LaMnGe (P4/nmm): theory against experiment

Lattice constant a. Calculations give 4.062 Å with DFT-PBEsol and 4.368 Å with DFT (r2SCAN). Experiment gives 4.254 Å.

Lattice constant c. Calculations give 7.422 Å with DFT-PBEsol and 7.251 Å with DFT (r2SCAN). Experiment gives 7.425 Å.